With PBEsol, we obtain for Sr2MgPbS4 (P2/m) (remark: without LO-TO splitting) a highest optical phonon frequency at Γ of 273 cm⁻¹. Calculations on Nb3N (P-6m2) (using the Re3N cell parameters) with PBEsol (remark: without LO-TO splitting) yield a highest optical phonon frequency at Γ of 728 cm⁻¹. With PET-OMat-S (machine-learned potential), we obtain for Ag4CaBi2 (R-3m) (remark: without LO-TO splitting) a highest optical phonon frequency at Γ of 147 cm⁻¹. With CHGNet 0.3.0 (machine-learned potential), we obtain for Nb3CuAu2Zn6 (Cmmm) (-1.2% uniaxial strain along [010]) (remark: without LO-TO splitting) a highest optical phonon frequency at Γ of 185 cm⁻¹. Calculations on Ba3Lu2O7 (I4/mmm) with HSE06 (remark: without LO-TO splitting) yield a highest optical phonon frequency at Γ of 522 cm⁻¹. With PBEsol, we obtain for NaAuBaTeSe (P2) (-2.4% axial strain in the [010] direction) (remark: without LO-TO splitting) a highest optical phonon frequency at Γ of 226 cm⁻¹. Calculations on Cd3Hg3Se2S4 (Cm) with HSE06 (remark: without LO-TO splitting) yield a highest optical phonon frequency at Γ of 282 cm⁻¹. With HISS, we obtain for Heusler TiRu2Ga (Fm-3m) (remark: without LO-TO splitting) a highest optical phonon frequency at Γ of 237 cm⁻¹. Calculations on InBiO2 (P6_3/mmc) (-1.2% (11-20) biaxial strain) with HSE06 (remark: without LO-TO splitting) yield a highest optical phonon frequency at Γ of 562 cm⁻¹. Calculations on Ti3MoWAl (I4/mmm) with HSE06 (remark: without LO-TO splitting) yield a highest optical phonon frequency at Γ of 327 cm⁻¹. With MACE-MPA-0 (machine-learned potential), we obtain for AgMnO2 (C2/m) (remark: not the ground state; without LO-TO splitting) a highest optical phonon frequency at Γ of 569 cm⁻¹. Calculations on MnNi2Al (Fm-3m) with r²SCAN (remark: without LO-TO splitting) yield a highest optical phonon frequency at Γ of 323 cm⁻¹. With PBEsol, we obtain for Al7As5Sb2 (R3m) (remark: without LO-TO splitting) a highest optical phonon frequency at Γ of 376 cm⁻¹. Calculations on ZrVO4 (Pc) with PET-OMat-S (machine-learned potential) (remark: without LO-TO splitting) yield a highest optical phonon frequency at Γ of 702 cm⁻¹. With r²SCAN, we obtain for Al2SiTe (I-42d) (applied [001]–[100] shear of +0.75%) (remark: without LO-TO splitting) a highest optical phonon frequency at Γ of 470 cm⁻¹. With HSE06, we obtain for NbAu (Pmma) (remark: without LO-TO splitting) a highest optical phonon frequency at Γ of 198 cm⁻¹. With MACE-MPA-0 (machine-learned potential), we obtain for CsNa2RhCl6 (R-3) (remark: without LO-TO splitting) a highest optical phonon frequency at Γ of 287 cm⁻¹. With r²SCAN, we obtain for CuHg2AlSe4 (I-42m) (remark: without LO-TO splitting) a highest optical phonon frequency at Γ of 335 cm⁻¹. Calculations on Y2AgAuTe (P-6m2) (under an applied pressure of 1.5 GPa) with HISS (remark: without LO-TO splitting) yield a highest optical phonon frequency at Γ of 203 cm⁻¹. With rev-vdW-DF2, we obtain for LaIrZn (P-6m2) (remark: without LO-TO splitting) a highest optical phonon frequency at Γ of 201 cm⁻¹. With r²SCAN, we obtain for TiV2Ru (F-43m) (under an applied pressure of 9 GPa) (remark: without LO-TO splitting) a highest optical phonon frequency at Γ of 303 cm⁻¹. Calculations on ordered Cs0.5Rb0.5Te (Pmc2_1) with HSE06 (remark: without LO-TO splitting) yield a highest optical phonon frequency at Γ of 177 cm⁻¹. With PBEsol, we obtain for Ba2BiTaO6 (C2/m) (-1% axial strain in the [001] direction) (remark: without LO-TO splitting) a highest optical phonon frequency at Γ of 763 cm⁻¹. Calculations on IrRhZnSn (F-43m) with PBEsol (remark: without LO-TO splitting) yield a highest optical phonon frequency at Γ of 194 cm⁻¹. With PET-MAD-S 1.6 (machine-learned potential), we obtain for SrSnTe2 (Cm) (remark: without LO-TO splitting) a highest optical phonon frequency at Γ of 143 cm⁻¹. With PBEsol, we obtain for PbHfO3 (P21/m) (remark: without LO-TO splitting) a highest optical phonon frequency at Γ of 661 cm⁻¹. With PET-OMat-S (machine-learned potential), we obtain for ordered Ti0.2Zr0.8 (R-3m) (remark: without LO-TO splitting) a highest optical phonon frequency at Γ of 164 cm⁻¹. With PBEsol, we obtain for CaCu2Al3 (P6/mmm) (remark: without LO-TO splitting) a highest optical phonon frequency at Γ of 427 cm⁻¹. Calculations on ScCuHfS4 (Imma) with PBEsol (remark: without LO-TO splitting) yield a highest optical phonon frequency at Γ of 379 cm⁻¹. Calculations on TiS3 (Cmcm) (-0.75% biaxial strain in the (010) plane) with LDA (remark: without LO-TO splitting) yield a highest optical phonon frequency at Γ of 540 cm⁻¹. In experiments on unstrained TiS3 (monoclinic, P21/m), the highest zone-centre phonon is 556 cm⁻¹ (300 K, Raman spectroscopy). With PBEsol, we obtain for lithium niobite (LiNbO2) (-3% [11-20] uniaxial strain, lateral dimensions fixed) (remark: without LO-TO splitting) a highest optical phonon frequency at Γ of 726 cm⁻¹. With SevenNet-0 (machine-learned potential), we obtain for Co2GaBiO6 (R3) (remark: not the ground state; without LO-TO splitting) a highest optical phonon frequency at Γ of 535 cm⁻¹.